Calculated properties

At the GFN1-xTB (tight binding) level, In$_7$P$_4$As$_3$ (space group Cm) (under biaxial strain of +1.2% in the (001) plane) shows an energy relative to the unstrained cell of 2.343 meV/atom and a mean in-plane stress, positive in tension of 1.154 GPa.
According to DFT-PBEsol, Tl$_2$Ga$_2$SeTe$_3$ (space group Fmm2) (under biaxial strain of +2% in the (100) plane) has a lattice constant a of 6.599 Å, a lattice constant b of 11.84 Å, a lattice constant c of 11.99 Å, a density of 7.158 g/cm³, a mean distance to the nearest neighbour of 2.741 Å and a shortest distance from Se to its first shell of neighbours of 2.454 Å.
According to DFT-PBE, β-NaFeO2-type magnesium silicon nitride (+1.6% biaxial strain parallel to (001), zero out-of-plane strain) has a hole mass (harmonic mean over directions) of 1.422 m_e, an energy relative to the unstrained cell of 7.208 meV/atom and a mean in-plane stress, positive in tension of 6.577 GPa.
At the PBE+D3(BJ) level, W$_3$TiS$_4$Se$_4$ (space group P$\bar{6}$m2) shows a density of states within about 0.4 eV of the Fermi level of 0.185 states/eV per atom.
At the DFT-r2SCAN level, Ta4NbMo3C4 (space group Pm) shows a lattice constant a of 4.821 Å, a lattice constant b of 3.099 Å, a lattice constant c of 10.73 Å, a density of 11.94 g/cm³, a mean distance to the nearest neighbour of 2.150 Å and a β of the conventional cell of 90.24 °.
According to DFT-PBEsol, ordered PbS$_{0.5}$Te$_{0.5}$ (space group Pmm2) (under biaxial strain of -1.5% in the (100) plane) has an energy relative to the unstrained cell of 3.331 meV/atom and a mean in-plane stress, positive in tension of -1.180 GPa.
At the MACE-MPA-0 (machine-learned potential) level, CuInO$_2$ (copper indium oxide) (space group P3m1) (under biaxial strain of -0.75% in the (0001) plane) shows a volume of 14 Å³/atom. In the lab, unstrained CuInO2 (R-3m) shows a volume of 13.60 Å³/atom (diffraction).
According to MACE-MPA-0 (machine-learned potential), GaCu (space group P3m1) has a formation energy of 0.0 eV/atom.
At the DFT-PBE level, B2 LaZn (-3% biaxial strain parallel to (111), zero out-of-plane strain) shows a mean distance to the nearest neighbour of 3.171 Å, a shortest distance from Zn to its first shell of neighbours of 3.171 Å and a longest distance from Zn to its first shell of neighbours of 3.258 Å.
At the optB88-vdW level, CdZn$_2$O$_3$ (space group P6$_3$mc) (+2.4% uniaxial strain parallel to [0001]) shows a volume of 14 Å³/atom.
According to DFT-r2SCAN, Cd$_4$S$_2$SeTe (space group Cm) (under biaxial strain of -1% in the (001) plane) has a calculated smallest direct gap of 0.846 eV.
At the DFT-PBE level, VHfSi$_2$ (space group Pmmm) shows a formation energy of -0.3 eV/atom.